Calculated properties

According to DFT (LDA), rhombohedral Co$_{2}$NiCu in R3m has a density of states within about 0.2 eV of the Fermi level of 0.876 states/eV per atom, a mean Fermi velocity of 3.281 10⁵ m/s, a spin polarisation near the Fermi level of -59.98 % and a largest spin moment on one atom of 1.644 μB.

At the PET-OMat-S (machine-learned potential) level, monoclinic PbSi$_{7}$ in Pm shows a shear modulus (Hill average) of 45.27 GPa, a Young's modulus (Hill average) of 112.5 GPa, a Poisson's ratio (Hill average) of 0.242, a longitudinal speed of sound in a polycrystal of 5.977 km/s, a transverse speed of sound in a polycrystal of 3.487 km/s and an elastic Debye temperature of 407.8 K.

According to DFT (r2SCAN), monoclinic Nb$_{3}$W$_{3}$Co$_{6}$Ag in Cm (+2.25% [010]/[001] shear strain) has a mean distance to the nearest neighbour of 2.457 Å, a shortest distance from Co to its first shell of neighbours of 2.354 Å and a longest distance from Co to its first shell of neighbours of 3.129 Å.

At the DFT (r2SCAN) level, CuAu-ordered GaAlN$_{2}$ (uniaxial strain ∥ [001]: -3%, transverse dimensions constant) shows an energy relative to the unstrained cell of 9.123 meV/atom and a uniaxial stress, positive in tension of -8.958 GPa.

According to DFT (PBE), TaC in P63mc has a density of states within about 0.4 eV of the Fermi level of 0.425 states/eV per atom, a shear modulus (Hill average) of 62.25 GPa, a Young's modulus (Hill average) of 170.8 GPa, an elastic constant C11 of 305.3 GPa, an elastic constant C12 of 181.6 GPa and an elastic constant C13 of 190.9 GPa. In experiments on TaC (Fm-3m), the shear modulus is 216 GPa (room-temperature experiment of Brown et al. 1966) and the Young's modulus is 560 GPa.

At the DFT (PBEsol) level, PbHgS2 in R-3m (at 1 GPa) shows a volume of 22.6 Å³ per atom.

At the SCAN level, tetragonal Li$_{2}$BaGa$_{2}$ in I4/mmm shows a density of states within about 0.2 eV of the Fermi level of 0.354 states/eV per atom.

According to SCAN, orthorhombic InGaAlP$_{3}$ in Pmm2 (remark: doubtful: it includes the strain energy of another functional's geometry) has a formation energy of -0.49 eV per atom.

At the GFN1-xTB (tight binding) level, GeSi4 in R-3m (-0.75% uniaxial strain along [1-100]) shows a volume of 22.3 Å³ per atom.

At the DFT (PBEsol) level, Bi4Se3 in R-3m shows an elastic constant C44 of 29.85 GPa, a Poisson's ratio (Hill average) of 0.292, a longitudinal speed of sound in a polycrystal of 2.862 km/s, a transverse speed of sound in a polycrystal of 1.551 km/s and an elastic Debye temperature of 166.6 K.

At the DFT (LDA) level, monoclinic Sc$_{2}$GeSnO$_{7}$ in Cm shows a formation energy of -2.83 eV per atom.

At the SevenNet-0+D3(BJ) (machine-learned potential) level, orthorhombic SnZr$_{2}$SiO$_{8}$ in Cmm2 shows a volume of 11.5 Å³ per atom.